DFT results

rock salt cesium chloride by MACE-MPA-0 (machine-learned potential) => volume 44 Å³/atom; vs experiment: volume 43.24 Å³/atom (diffraction)
C40 tungsten disilicide by PET-OMat-S (machine-learned potential) => volume 14 Å³/atom; vs experiment: WSi2 (I4/mmm): volume 13.48 Å³/atom (diffraction)
ordered ZnS₀.₅Se₀.₅ (Pmc2₁) by Stillinger-Weber (force field) => volume 21 Å³/atom
Ta₂PdSe₆ (C2/m) by PBE+D3(BJ) => volume 21 Å³/atom
LaYSc₂O₆ (R3) by SevenNet-0 (machine-learned potential) => volume 15 Å³/atom
Li₂ZnSi₂O₆ (P2) by rigid-ion Morse (force field) => volume 13 Å³/atom
Ti₂V₄TaNbSi₈ (Amm2) by PBEsol => volume 14 Å³/atom
Sr2ZrSnO6 (P4/mmm) by MACE-MPA-0 (machine-learned potential) => volume 14 Å³/atom
Na₄SrCaV₈O₂₄ (P422) by PET-OMAD-S+D3(BJ) (machine-learned potential) => volume 14 Å³/atom
TaCo₂Ag (Fm3̄m) by PET-OMat-S (machine-learned potential) => volume 14 Å³/atom
GaAlO3 (Cm) by SevenNet-0+D3(BJ) (machine-learned potential) => volume 10 Å³/atom
In₄Te₂SeS (Cm) by rev-vdW-DF2 => volume 32 Å³/atom